Simulation summary

With rev-vdW-DF2, we obtain for ZrRuPtZn (Pmmm) a ΔHf of -0.67 eV per atom.
With SevenNet-l3i5 (machine-learned potential), we obtain for cubic Cs2KGaF6 (Fm-3m, cubic) a mean atomic volume of 19.2 Å3/atom.
With rSCAN, we obtain for orthorhombic Al4AsSb3 (Pmm2, orthorhombic) (remark: doubtful: it includes the strain energy of another functional's geometry) a ΔHf of -0.36 eV per atom.
Calculations on monoclinic CsRbBi2S4 (C2, monoclinic) with HSE06 yield a mean atomic volume of 36.8 Å3/atom.
Calculations on orthorhombic Sc2HfN2 (Immm, orthorhombic) with r2SCAN yield a ΔHf of -1.68 eV per atom.
Calculations on tetragonal Ag2InBS4 (I-4, tetragonal) with rMS-RPBEl yield a harmonic mean of the directional hole effective masses of 0.813 mₑ.
With GW (G0W0 from HSE06), we obtain for trigonal Sc3InY2N6 (P3m1, trigonal) a calculated band gap of 1.43 eV.
With r2SCAN, we obtain for monoclinic KTl2TaO4 (Cm, monoclinic) a frequency of the lowest Γ-point optical mode (negative values denote imaginary frequencies) of 25.34 cm⁻¹.
Calculations on rhombohedral Cd7Se4Te3 (R3m, rhombohedral) with LDA (remark: doubtful: it includes the strain energy of another functional's geometry) yield a ΔHf of -0.34 eV per atom.
Calculations on orthorhombic V3Ru (Cmcm, orthorhombic) with mBEEF yield a mean atomic volume of 13.1 Å3/atom.
Calculations on orthorhombic NaKAuAs (Ama2, orthorhombic) with HSE06 yield a density of 5.148 g/cm³, a nearest-neighbor distance averaged over all atoms of 2.839 Å, a unit-cell parameter a of 6.148 Å, a lattice parameter b of 7.386 Å, a c-axis length of 9.489 Å and a mean distance d_avg of the 15 nearest atoms from the Na site of 3.596 Å.
With PBEsol+DMFT, we obtain for cubic TaV4W (F-43m, cubic) a largest screened d-shell local moment in the paramagnetic phase of 0.000 μ_B, a largest instantaneous d-shell magnetic moment of 1.847 μ_B and a quasiparticle mass enhancement of 1.177.
With SevenNet-0 (machine-learned potential), we obtain for tetragonal LuCuOTe (P4/nmm, tetragonal) a ΔHf of -1.87 eV per atom.
Calculations on beta-MgAgSb (P4/nmm, tetragonal) (+2.25% equibiaxial strain in (100), other strain components zero) with PBEsol yield a calculated band gap of 0.00 eV. As measured, unstrained MgAgSb (I-4c2) has a band gap of 0.16 eV (estimate from experiment).
Calculations on tetragonal TiGeO4 (I-4m2, tetragonal) (biaxial ε∥ = +1.2%, (001) plane) with HSEsol yield a calculated band gap of 3.95 eV.
With MS1, we obtain for cubic YHfPdCu (F-43m, cubic) a ΔHf of -0.42 eV per atom.
Calculations on cubic Mo6ZnSi (Pm-3, cubic) with TPSS yield a density of electronic states g(E) within roughly 0.2 eV on either side of the Fermi level of 0.437 states/eV per atom.
Calculations on tetragonal ZrTaAg (P4/nmm, tetragonal) with rev-vdW-DF2 yield a ΔHf of -0.07 eV per atom.
Calculations on tetragonal Ga3B4P7 (I-4m2, tetragonal) with HSE06 yield a calculated band gap of 1.11 eV.
Calculations on tetragonal Ag2WS4 (I-42m, tetragonal) with PET-OMat-S (machine-learned potential) (remark: doubtful: it includes the strain energy of another functional's geometry) yield a ΔHf of -0.32 eV per atom.
Calculations on trigonal MgZn2Sb2 (P-3m1, trigonal) with HLE17 yield a density of electronic states g(E) within roughly 0.2 eV on either side of the Fermi level of 0.114 states/eV per atom.
Calculations on orthorhombic Ba2CaO3 (Immm, orthorhombic) (in the unit cell of Ba2SrO3) with DSH yield a calculated band gap of 4.86 eV.
With DD-r²SCANH, we obtain for tetragonal Li4OBrI (I4mm, tetragonal) a calculated band gap of 6.69 eV.
Calculations on orthorhombic HfZrCoNi (Amm2, orthorhombic) (biaxial ε∥ = +1%, (001) plane) with AM05 yield a calculated band gap of 0.00 eV.